Calculated properties

DFT-HSE06 gives alpha-CaF2 (+3% (110) biaxial strain) a calculated energy gap of 9.11 eV. Experiment gives unstrained CaF2 (Fm-3m) a band gap of 12.0 eV (298 K).

DFT-HSE06 predicts that 2H-CuAlO2 (space group P63/mmc) (-1% biaxial strain in the (11-20) plane) has a calculated energy gap of 3.62 eV.

DFT-r2SCAN predicts that Mg2Cd4STe5 (space group P3m1, no. 156) has a calculated energy gap of 1.39 eV.

DFT-HSE06 predicts that Al3InP2As2 (space group Cm, no. 8) has a calculated energy gap of 2.14 eV.

DFT-HSE06 predicts that Al2TiHf3C2 (space group P3m1, no. 156) has a calculated energy gap of 0.00 eV.

DD-r2SCANH gives orthorhombic BaSi2 (space group Pnma, no. 62) (+1.5% strain along the [001] axis, no transverse cell relaxation) a calculated energy gap of 1.44 eV. When unstrained BaSi2 (orthorhombic, BaSi2 type, Pnma) is measured, the band gap is 1.3 eV (300 K, indirect; one of two listed values).

DD-r2SCANH predicts that Ga4CdP4Se (space group R3m, no. 160) (+1% axial strain in the [0001] direction) has a calculated energy gap of 2.22 eV.

DFT-PBEsol gives RbPBr6 (space group C2/m, no. 12) (+1.5% (001) biaxial strain) a calculated energy gap of 0.19 eV.

B3LYP gives rocksalt BaSe a calculated energy gap of 3.24 eV. Experimentally, it has a band gap of 3.58 eV.

DFT-HSE06 predicts that MgAg2SnSe4 (space group I-42m) (+1% biaxial strain in the (100) plane) has a calculated energy gap of 1.03 eV.

DFT-PBEsol predicts that Na2RbBN2 (space group I4/mmm, no. 139) has a calculated energy gap of 2.03 eV.

DFT-HSE06 gives Ga2YLaSi2 (space group P-3m1, no. 164) (cell parameters taken from LaYGa2Al2) a calculated energy gap of 0.00 eV.

DFT-HSE06 gives BaO (space group P63/mmc, no. 194) a calculated energy gap of 3.46 eV. In experiments on BaO (Fm-3m), the band gap is 3.9 eV.

DFT-HSE06 predicts that TlCs2Cl3 (space group Immm, no. 71) has a calculated energy gap of 5.00 eV.

AM05 predicts that Fe2MgO3 (space group C2/m, no. 12) (under 1.5 GPa) (remark: not the ground state) has a calculated energy gap of 0.00 eV.

DFT-HSE06 gives Zn2Mg2S3Se (space group P3m1, no. 156) a calculated energy gap of 2.96 eV.